ZnHgSSe (R3m), -1% biaxial strain in the (0001) plane
functional: Stillinger-Weber (force field)
V/N: 23.7 Å3/atom

trigonal TiV2MoN4 (P3m1), 4% unlike-species pairs, P3m1 ordering
functional: SevenNet-l3i5 (machine-learned potential)
V/N: 9.5 Å3/atom

tetragonal Ge2ZrTiO6 (I4mm)
functional: SevenNet-0 (machine-learned potential)
V/N: 13.6 Å3/atom

trigonal ScGaAl2N4 (P3m1)
functional: PBEsol
V/N: 11.6 Å3/atom

orthorhombic TaReB (Fmmm)
functional: WC
V/N: 12.4 Å3/atom

tetragonal Sn2ZrTiO6 (P4/mmm)
functional: SevenNet-l3i5 (machine-learned potential)
V/N: 13.5 Å3/atom

Ga4Sb3As (P-43m), +2% uniaxial strain along [001]
functional: LDA
V/N: 26.6 Å3/atom

tetragonal Pb2ZrTiO6 (P4/mmm), relaxed from Cmmm
functional: r2SCAN
V/N: 13.3 Å3/atom

Au4SnIn (R3), at 8 GPa
functional: PBE
V/N: 19.2 Å3/atom

Sr2ZrSnO6 (I4/m)
functional: rigid-ion Morse (force field)
V/N: 13.7 Å3/atom

WSiC2 (I-42d), -1% biaxial strain in the (001) plane
functional: PBEsol
V/N: 11.5 Å3/atom

hexagonal MoSSe (P-6m2), -0.8% (0001) biaxial strain
functional: MACE-MPA-0+D3(BJ) (machine-learned potential)
V/N: 18.7 Å3/atom

orthorhombic PAsO4 (Pnma)
functional: MACE-MPA-0+D3(BJ) (machine-learned potential)
V/N: 12.9 Å3/atom
expt.: volume 12.71 Å³/atom (diffraction)

trigonal Mo2IrCo (P3m1), +1% (0001) biaxial strain
functional: PBEsol
V/N: 14.1 Å3/atom

Pb2ZnS3 (I4/mmm)
functional: PBE
V/N: 24.9 Å3/atom

monoclinic ordered Hf0.5Ti0.5O2 (Cm), under uniaxial strain of +2% in the [010] direction
functional: PBE
V/N: 13.7 Å3/atom

trigonal In3GaSe2S2 (P3m1), +1.5% (0001) biaxial strain
functional: PBE+D3(BJ)
V/N: 27.0 Å3/atom

hexagonal WPBr (P-6m2), 1 GPa
functional: PBE+D3(BJ)
V/N: 17.5 Å3/atom

tetragonal In3PSb2 (I-4m2)
functional: RPBE
V/N: 34.4 Å3/atom

monoclinic LaYTa2O8 (P2), under uniaxial strain of -0.5% in the [010] direction
functional: PET-OMAD-S (machine-learned potential)
V/N: 13.1 Å3/atom

tetragonal PdAuAg6 (P4/mmm), -0.8% (001) biaxial strain
functional: vdW-DF-cx
V/N: 16.7 Å3/atom

hexagonal-diamond Ge (P63/mmc)
functional: PBE
V/N: 24.0 Å3/atom
expt.: Ge (Fd-3m): volume 22.63 Å³/atom (298 K, diffraction)

tetragonal GaAl6As7 (I-4m2)
functional: PET-OMat-S+D3(BJ) (machine-learned potential)
V/N: 22.8 Å3/atom

trigonal Al3NPAs (P3m1), under uniaxial strain of -2.4% in the [0001] direction
functional: LDA
V/N: 17.0 Å3/atom

rhombohedral Sr2NCl (R-3m)
functional: PET-OMAD-S (machine-learned potential)
V/N: 22.3 Å3/atom
expt.: volume 22.81 Å³/atom (diffraction)

rhombohedral ScGaO3 (R3c), under uniaxial strain of -3% in the [0001] direction
functional: PBEsol
V/N: 10.4 Å3/atom

tetragonal MgTiO3 (P4mm)
functional: PET-OMAD-S (machine-learned potential)
V/N: 12.1 Å3/atom
expt.: MgTiO3 (R-3): volume 10.25 Å³/atom (diffraction)

CaHfAl5Sb5 (Cm)
functional: PBEsol
V/N: 22.7 Å3/atom

GeZr4O10 (I4/mmm)
functional: rigid-ion Morse (force field)
V/N: 10.7 Å3/atom

alpha-MoB2
functional: LDA
V/N: 8.5 Å3/atom
expt.: volume 8.14 Å³/atom (diffraction)

hexagonal Sn (P63/mmc)
functional: PBE
V/N: 36.7 Å3/atom
expt.: Sn (I41/amd): volume 27.05 Å³/atom (diffraction)

monoclinic SnPtS2Se2 (Pm), 4 GPa
functional: PBE+D3(BJ)
V/N: 19.6 Å3/atom